First-principles data

According to LAK, rock-salt sodium hydride has a volume of 13.3 Å³/atom. Experiment gives it a volume of 14.53 Å³/atom (diffraction).
According to PET-OMATPES (a learned potential that was trained on r²SCAN), at its own relaxed structure and not DFT's, HfMo2 (Fd-3m) has a volume of 17.9 Å³/atom. Experiment gives it a volume of 17.97 Å³/atom (diffraction).